DFT results

When Ru_{Cu} (5-fold site) in mcbirneyite (Cu3O8V2) (sublattice concentration 1/6) is calculated with PBEsol, the calculated widest gap near the Fermi level is 0.893 eV and the calculated gap between filled and empty levels is 0.000 eV. Experiment gives undoped Cu3O8V2 (P-1) a band gap of 2.18 eV (powder, diffuse reflectance).